Computed values

* NbZr2O6 (niobium zirconium oxide) [I4/mmm]: GGA-PBE calculated band gap 0.0 eV
* In8TeS3Se4 [P3m1], uniaxial strain ε = -2% along [1-100]: PBE+D3(BJ) (remark: doubtful: the gap is so narrow that the bands may be crossed or inverted) calculated smallest direct gap 0.029 eV
* ordered Zr0.5Ti0.5Se2 [P-4m2], at 1.5 GPa: GGA-PBEsol (remark: doubtful) density of states within about 0.2 eV of the Fermi level 0.135 states/eV per atom
* tin monophosphide [I4mm], (001) plane strained biaxially by -2%: r²SCAN density of states within about 0.2 eV of the Fermi level 0.226 states/eV per atom, mean Fermi velocity 14.44 10⁵ m/s
* WMo2 [P-3m1], +3% uniaxial strain along [0001], other dimensions held: LDA (VWN) density of states within about 0.2 eV of the Fermi level 0.582 states/eV per atom, mean Fermi velocity 7.324 10⁵ m/s
* ordered Si0.5Ge0.5 [P3m1], uniaxial strain ε = -1% along [1-100]: HSE06@PBE calculated band gap 0.7 eV [lab value: Si0.5Ge0.5 (alloy, amorphous): optical gap 1.45 eV (film, hydrogenated a-Si,Ge:H, about 50 at.% Ge, glow discharge, Tauc plot)]
* zinc-blende ZnSe, uniaxial strain ε = +2% along [111]: GW (G₀W₀@PBE) calculated smallest direct gap 2.248 eV [lab value: unstrained ZnSe (F-43m): band gap 2.69 eV (direct)]
* Sn3MoSe4Te4 [P3m1]: rev-vdW-DF2 formation energy -0.1 eV per atom
* In5P2As2Sb [Imm2]: PET-OMAD-S+D3(BJ) (machine-learned potential) volume 27 Å³ per atom
* Pb6C5Ge [P3m1]: DFT-LDA density of states within about 0.4 eV of the Fermi level 0.180 states/eV per atom
* HfSi5N8 [I-4], -1.6% uniaxial strain along [001]: GFN1-xTB (tight binding) energy relative to the unstrained cell 1.181 meV/atom, uniaxial stress, positive in tension -2.104 GPa
* ZrSiO4 [P2]: GGA-PBEsol shear modulus (Hill average) 11.94 GPa, Young's modulus (Hill average) 32.41 GPa, Poisson's ratio (Hill average) 0.358, longitudinal speed of sound in a polycrystal 4.078 km/s, transverse speed of sound in a polycrystal 1.920 km/s [lab value: ZrSiO4 (phase not stated): shear modulus 109 GPa (isotropic average), Poisson's ratio 0.25 (298 K); ZrSiO4 (zircon, I41/amd): Young's modulus 165 GPa (ceramic, 298 K), transverse speed of sound 4.828 km/s (single crystal, 298 K, Hill average from single-crystal elastic constants, ultrasonic pulse); ZrSiO4 (zircon, metamict): longitudinal speed of sound 8.308 km/s (single crystal, 298 K, metamict (radiation-damaged), Hill average from single-crystal elastic constants, ultrasonic pulse)]
* niobium phosphide [I41md], uniaxial strain ε = -2% along [001]: PET-OMat-S+D3(BJ) (machine-learned potential) volume 15 Å³ per atom
* PtCoB2 [Pmn21]: r2SCAN+rVV10 calculated band gap 0.0 eV
* BaPbSn2O6 [Amm2], +1.6% biaxial strain in the (001) plane, other dimensions held: HSE06@PBE calculated smallest direct gap 2.478 eV
* In2Ga2AsSb3 [Cm]: PET-OMat-S+D3(BJ) (machine-learned potential) formation energy -0.1 eV per atom
* BaSrFeBiO6 [F-43m], at 6 GPa: optB86b-vdW (remark: not the ground state) net magnetic moment 0.3 μB per atom
* beta-brass (CuZn) [Pm-3m]: GGA-PBE elastic constant C44 85.91 GPa, Poisson's ratio (Hill average) 0.373 [lab value: C44 82.4 GPa (bcc, single crystal, ordered), Poisson's ratio 0.356 (298 K, adiabatic, Hill average of single-crystal elastic constants, ultrasonic)]
* WSiC2 [P3m1]: GGA-PBE volume 12 Å³ per atom
* diindium pentatelluride [I4/m]: PET-OMat-S (machine-learned potential) shear modulus (Hill average) 14.30 GPa, Young's modulus (Hill average) 32.55 GPa, elastic constant C11 30.07 GPa, elastic constant C12 -4.07 GPa, elastic constant C13 11.68 GPa, elastic constant C33 54.71 GPa
* ScAlN2 [P3m1], +0.75% uniaxial strain along [0001]: r²SCAN volume 12 Å³ per atom
* Ta2SbVO10 [Pm], at 20 GPa: DFT-LDA longest distance from O to its first shell of neighbours 2.127 Å, change in volume -8.260 %
* CuMnSb (copper manganese antimonide) [I-4m2], uniaxial strain ε = -4.5% along [100]: GGA-PBE density of states within about 0.4 eV of the Fermi level 0.337 states/eV per atom, largest spin moment on one atom 4.294 μB [lab value: unstrained CuMnSb (F-43m): ordered moment 3.4 μB (for Mn, 10 K, time-of-flight neutron powder diffraction refinement)]
* NbWS4 (niobium tungsten sulfide), two-dimensional (2D) nanosheet, biaxially strained in plane by +3%: GGA-PBE mean distance to the nearest neighbour 2.451 Å, height between the outermost atoms 3.069 Å, shortest distance from Nb to its first shell of neighbours 2.484 Å, longest distance from Nb to its first shell of neighbours 2.522 Å